Computed values

| Crystal | Symmetry | System | measured | Method | Remark | Result |
|---|---|---|---|---|---|---|
| Ru$_2$RhNi | #156 | - | - | PBE | - | DOS near E$_F$ (about ±0.2 eV) 1.270 states/eV per atom; directionally averaged bare plasma frequency 6.256 eV; basal-plane Drude plasma energy ħω_p 6.488 eV; Drude plasma frequency for light polarized along c 5.762 eV; ρ × λ (directional average) 5.628 10⁻¹⁶ Ω m²; resistivity–mean free path product in the basal plane 5.418 10⁻¹⁶ Ω m² |
| MnFe$_2$Si | #225 | +2% uniaxial deformation along [111], cell otherwise fixed | unstrained MnFe2Si (Fm-3m): saturation moment per atom 0.4625 μB (2 K, spontaneous magnetization) | PBEsol | - | magnetization M 0.75 Bohr magnetons per atom |
| HfVSe$_4$ | #164 | -2% isotropic strain within the (0001) plane | - | PBE+D3(BJ) | - | DOS near E$_F$ (about ±0.4 eV) 0.461 states/eV per atom; spin polarization near E$_F$ 45.54 %; largest on-site spin moment 1.129 μB; energy relative to the unstrained structure 6.862 meV/atom; average in-plane stress (σ$_{xx}$ + σ$_{yy}$)/2 (tensile > 0) -2.493 GPa |
| NbTaW2 | Cmm2 | - | - | PET-OMat-S (machine-learned potential) | - | Hill shear modulus 71.05 GPa; polycrystalline Young's modulus (Hill) 193.2 GPa; Poisson's ratio from the Hill-averaged bulk and shear moduli 0.359; polycrystalline longitudinal sound velocity 4.564 km s⁻¹; transverse acoustic velocity v$_T$ in polycrystalline form 2.138 km s⁻¹; θ$_D$^el 277.9 K |
| RuMnS$_4$ | #65 | - | - | PBE | not the ground state | average volume per atom 17.2 Å3/atom |
| AlVO4 | P-421m | at 8 GPa | - | PBEsol | - | average volume per atom 9.2 Å3/atom |
| HfWTi$_2$Si$_4$ | #6 | +3% isotropic strain within the (001) plane | - | PET-MAD-S 1.6 (machine-learned potential) | - | average volume per atom 15.5 Å3/atom |
| MgCdF4 | Cmmm | -3% biaxial strain in the (010) plane | - | PET-OMAD-S (machine-learned potential) | - | energy relative to the unstrained structure 19.82 meV/atom; average in-plane stress (σ$_{xx}$ + σ$_{yy}$)/2 (tensile > 0) -8.630 GPa |
| InAlNSb | Cm | +2% biaxial strain in the (010) plane, other dimensions held | - | PBEsol | doubtful | energy relative to the unstrained structure 5.053 meV/atom |
| In$_2$B$_2$N$_3$As | #8 | - | - | PBE | - | average volume per atom 13.0 Å3/atom |
| HfZr$_2$NbO$_8$ | #115 | -0.75% isotropic strain within the (001) plane | - | PBE | - | energy relative to the unstrained structure 2.359 meV/atom; average in-plane stress (σ$_{xx}$ + σ$_{yy}$)/2 (tensile > 0) -4.199 GPa |
| Na$_2$FBr | #166 | cell parameters taken from Na$_2$FCl | - | PBEsol | - | calculated minimum vertical band gap 3.067 eV |
| Ni | #225 | - | saturation moment per atom 0.6 μB (bulk) | r²SCAN | - | magnetization M 0.74 Bohr magnetons per atom |
| La$_3$FeAl$_2$O$_9$ | #65 | +3% isotropic strain within the (001) plane | - | LDA | - | calculated bandgap 0.00 eV |
| LiSbS2 | Pmmm | at 8 GPa | - | PBEsol | - | average volume per atom 19.1 Å3/atom |
| CdI2-type HfSe$_2$ | - | applied [11$\bar{2}$0]–[0001] shear of +2.25% | unstrained HfSe2 (CdI2 type, P-3m1): band gap 1.13 eV (indirect, optical absorption) | GW (G0W0 from PBE) | - | calculated bandgap 0.89 eV |